When ScNaSnS4 (Imma) is calculated with HISS, the calculated bandgap is 1.99 eV.
When LaSb2O4Cl (P4/mmm) is calculated with r2SCAN meta-GGA, the hole conductivity effective mass (directional harmonic mean) is 0.815 m_e, the Voigt–Reuss–Hill shear modulus is 30.26 GPa, the VRH-averaged elastic modulus E is 80.33 GPa, the C11 is 175.6 GPa and the C12 is 83.01 GPa.
When CeCoSb2 (P4/nmm) (-0.8% biaxial strain in the (110) plane) is calculated with DFT (PBEsol), the magnetic moment per atom is 0.21 μB per atom.
When AgCd2Cu3S8Si2 (C2) is calculated with PET-OMAD-S (machine-learned potential), the bulk elastic modulus is 78 GPa.
When Co5Ir (P4/mmm) ((001) in-plane biaxial strain of -1.5%) is calculated with DFT (PBEsol), the magnetic moment per atom is 1.28 μB per atom.
When Nb2Se8TiW (Pmm2) is calculated with HSE06+D3(BJ), the calculated bandgap is 0.00 eV.
When CsNiO2 (Cmcm) (AFM stacking of FM (010) layers) is calculated with DFT (PBEsol), the magnetic moment per atom is 0.00 μB per atom.
When B2CrGaO6 (R-3) (uniaxial [0001] strain of +2.25%) is calculated with rSCAN, the largest local magnetic moment (spin contribution) is 2.744 Bohr magnetons.
When F6MnSr (P312) is calculated with HSE06 hybrid DFT, the calculated bandgap is 5.48 eV.
When Fe5Sc4Zr (P4/mmm) (at a pressure of 4 GPa) is calculated with HSE06 hybrid DFT (remark: doubtful), the calculated bandgap is 0.00 eV.
We ran PET-OMAD-S (machine-learned potential) on As2In5Sb3 (Imm2) and found that its Θ_D (elastic) is 206.2 K.
We ran r2SCAN meta-GGA on E-phase NiSiTi (uniaxial [100] strain of -2%) and found that its density of electronic states g(E) within roughly 0.4 eV on either side of the Fermi level is 0.484 states/eV per atom, its total energy per atom referenced to zero strain is 4.256 meV atom⁻¹ and its longitudinal stress in uniaxial tension (+) or compression (−) is -5.094 GPa.
We ran HSE06 hybrid DFT on Co10FeNi (Pmm2) (at a pressure of 10 GPa) and found that its density of electronic states g(E) within roughly 0.4 eV on either side of the Fermi level is 0.349 states/eV per atom, its spin polarization ratio near the Fermi energy is -41.24 % and its largest local magnetic moment (spin contribution) is 3.184 Bohr magnetons.
When Ni3Zn (I4/mmm) is calculated with DFT-LDA (remark: doubtful: it includes the strain energy of another functional's geometry), the E_f is -0.14 eV atom⁻¹.
We ran DFT-LDA on Ag2GeS2Te (Imm2) (remark: doubtful: it includes the strain energy of another functional's geometry) and found that its E_f is -0.13 eV atom⁻¹.
When CoNb2Si2 (C2/m) is calculated with PET-OMat-S (machine-learned potential), the minimum optical phonon frequency ω_min at the Γ point (imaginary modes negative) is 133.7 cm^-1.
When O6PbSn2Sr (P4/nbm) is calculated with DD-r2SCANH, the calculated bandgap is 3.75 eV.
We ran SCAN on Al3B3N3P2Sb (P31m) and found that its calculated minimum direct band gap is 0.929 eV.
When C4MoSiTi2 (P3m1) is calculated with HSE06 hybrid DFT, the calculated bandgap is 0.00 eV.
We ran HSE06 hybrid DFT on MgCd2Cu2O5 (Cm) (remark: not the ground state) and found that its volume per atom is 12.6 Å³ per atom.
We ran EAM (force field) on MoFe2Pt (I-4m2) and found that its volume per atom is 13.3 Å³ per atom.
When F6FeRb (R-3m) is calculated with r2SCAN meta-GGA, the C33 is 46.01 GPa, the C44 is 2.52 GPa, the largest local magnetic moment (spin contribution) is 2.507 Bohr magnetons and the Poisson's ratio from the Hill-averaged bulk and shear moduli is 0.337.
When MnNbPd6 (P4/mmm) (at a pressure of 10 GPa) is calculated with SevenNet-l3i5 (machine-learned potential), the C44 is 97.48 GPa, the Poisson's ratio from the Hill-averaged bulk and shear moduli is 0.336, the v_L (polycrystal) is 5.234 km/s, the isotropic aggregate V_S is 2.599 km/s and the Θ_D (elastic) is 354.5 K.
When Cd7STe6 (R3m) is calculated with optPBE-vdW, the calculated bandgap is 0.33 eV.
When Cr5Si (P-3m1) (lattice parameters set to Fe5Si values) is calculated with mBEEF, the density of electronic states g(E) within roughly 0.2 eV on either side of the Fermi level is 0.824 states/eV per atom.
When LiBaH3 (Pm-3m) is calculated with DFT (PBEsol), the minimum optical phonon frequency ω_min at the Γ point (imaginary modes negative) is 292.1 cm^-1, the average high-frequency dielectric constant is 5.321, the orientationally averaged refractive index in the long-wavelength limit is 2.307 and the optical anisotropy Δn (n_e − n_o) is 0.000.
When Gd3O (P6_322) is calculated with DFT (PBEsol), the isotropic aggregate V_S is 1.956 km/s and the Θ_D (elastic) is 227.8 K.
We ran r2SCAN meta-GGA on CdLu6SiZn4 (Cmmm) (lattice parameters set to Sc6Zn4CdSi values) and found that its mean NN distance is 2.838 Å and its average distance from the Lu site to its 14 nearest neighbors is 3.096 Å.
We ran TPSSh on Cs2InBiI6 (Fm-3m) (+1.5% biaxial strain in the (111) plane) and found that its calculated bandgap is 1.07 eV.
We ran r2SCAN meta-GGA on FeP4 (C2221) and found that its volume per atom is 14.1 Å³ per atom. In experiments on FeP4 (C2221), the volume is 14.13 Å³/atom (diffraction).
When AuIn2Pd (P3m1) is calculated with DFT (PBEsol) (remark: doubtful), the Fermi-surface average of v_F is 7.141 10⁵ m/s.
When Al2AsGa4Sb5 (C2) ((001) in-plane biaxial strain of -0.5%) is calculated with HSE06 hybrid DFT, the calculated bandgap is 1.17 eV.